Computed values

CaCoNiAs2 (I-4m2); MACE-MPA-0 (machine-learned potential); volume: 17 Å³/atom
BiSb3Se4Te2, isolated sheet; HSE06@PBE; electron affinity: 4.4 eV
AlB3N2AsP (Cm, #8); GGA-PBE (remark: doubtful: the cell and its end members may not have kept one structure); energy of mixing from AlB3N2P2 and AlB3N2As2 in the Imm2 structure: 3.887 meV/atom
Ag7In3 (P3m1), Sn substituting for In (site 3 of 3), 11.1% Sn; PBE+D3 (remark: doubtful); density of states within about 0.4 eV of the Fermi level: 0.346 states/eV per atom
BaSrF4 (R-3m); LDA; volume: 17 Å³/atom
B3AlP4 (P-4m2, #115), neutral missing P atom (next to 2 B), 32-atom cell; RPBE; net spin moment of the cell: 1 μB; largest spin moment on one atom: 0.048 μB
body-centered tetragonal ZnO, neutral interstitial Cu atom, 32-atom cell, from the pure elements; MACE-MPA-0 (machine-learned potential); formation energy: 2.3 eV
ZrTiNbN3 (Imm2), (010) surface, 8.8 Å film; GGA-PBE; work function: 2.6 eV
Co2Ni2Cu (Immm), (001) surface, 6.2 Å film; EAM (force field); surface energy: 2.3 J/m2
ordered In0.5Ga0.5Bi (P-4m2, #115), (001) face, 19.0 Å film; GGA-PBEsol; calculated band gap: 0.0 eV
α-LiAlO2 (R-3m); PET-OMat-S (machine-learned potential); volume: 8 Å³/atom [experimental value: LiAlO2 (P41212): volume = 10.52 Å³/atom (diffraction)]
WTe2 (Pmn21); PBE+D3(BJ); formation energy: -0.1 eV/atom [experimental value: formation enthalpy = -38 kJ/mol (single crystal, 298.15 K, fluorine combustion calorimetry)]